DFT-r2SCAN run on Cu2HfTe3 [Imm2] finished: volume per atom = 28.5 A^3/atom [experiment: Cu2HfTe3 (C2/m): volume = 24.42 Å³/atom (diffraction)]
DFT (LDA) run on CH4 [I-43m], at 1 GPa finished: volume per atom = 7.0 A^3/atom
DFT-r2SCAN run on Ni2Pd4Cu3Sn3 [P3m1], under 6 GPa finished: volume per atom = 14.3 A^3/atom
HSE06+D3(BJ) run on Hf3ZrSe3Te5 [P3m1], under 3 GPa finished: volume per atom = 24.6 A^3/atom
DFT-r2SCAN run on Ta3Ni4 [I4/mmm], uniaxially strained by +1% along [100] finished: volume per atom = 13.7 A^3/atom
DFT-r2SCAN run on Lu2Sc6SbAs7 [Imm2], uniaxially strained by -1% along [010] finished: volume per atom = 21.7 A^3/atom
HISS run on PuIn2 [Fd-3m] finished: volume per atom = 25.3 A^3/atom
DFT-PBEsol run on B2 MnPd [Pm-3m], +2.4% biaxial strain parallel to (001) (remark: not the ground state) finished: volume per atom = 14.5 A^3/atom [experiment: unstrained MnPd (Pm-3m): volume = 15.63 Å³/atom (diffraction)]